1. NiSi₃Y (Cmcm, #63): r2SCAN total magnetic moment per atom 0.00 μB per atom
2. Mg₉Tb (R3̄m, #166), spin-restricted: PBE ρ_calc 2.61 g cm⁻³, D(E_F) 0.61 per eV per atom
3. K2Zn3As3 (P-62m): r²SCAN+rVV10 total magnetic moment per atom 0.00 μB per atom
4. GaIrSc (P6̄2m, #189): r2SCAN volume per atom 17.0 Å^3/atom
5. LiCl·6H2O (R-3): r²SCAN+D3 formation energy from the elements -1.15 eV per atom
6. GdCo2B2 (I4/mmm): PBE ρ_calc 8.13 g cm⁻³, decomposition energy (negative if stable) -60 meV per atom, E_coh 5.79 eV per atom, D(E_F) 0.30 per eV per atom
7. FeH₃Zr₂ (P6₃/mmc, #194): r2SCAN ρ_calc 5.81 g cm⁻³, E_coh 3.54 eV per atom, D(E_F) 0.414 per eV per atom
8. BiMgTl (P4/nmm, #129): r²SCAN+rVV10 formation energy from the elements -0.20 eV per atom
9. brannerite-type cobalt(II) metavanadate: r²SCAN+U+rVV10 maximum local magnetic moment 2.56 μ_B, μ_0M_s 0.00 T, lowest energy among non-FM spin configurations, referenced to FM -1 meV per magnetic atom; vs expt.: ordered moment = 4.77 μB (for Co, including a large orbital part, at 4 K, by neutron diffraction, on a powder), saturation moment per atom = 0.5 μB (powder, in a saturating field, 2 K, SQUID-VSM)
10. magnesium disulfate (MgS₂O₇) (C2, #5): PBEsol, harmonic softest optical mode frequency at q = 0 in GGA-PBEsol (negative if unstable) 97 cm^-1, highest zone-centre vibrational frequency in PBEsol neglecting LO–TO splitting 1300 cm^-1, PBEsol-calculated frequency of the lowest-lying cell-doubling phonon (negative for an unstable mode) 29 cm^-1, largest imaginary phonon frequency from PBEsol (shown as negative, 0 if none) 0 cm^-1, maximum phonon frequency (PBEsol) 1371 cm^-1, mean vibrational frequency calculated with the PBEsol functional 521 cm^-1
11. AlGe₂Th₆ (I4/mcm, #140): r2SCAN formation energy from the elements -0.50 eV per atom
12. LiSiP (Imm2): HSEsol formation energy from the elements -0.40 eV per atom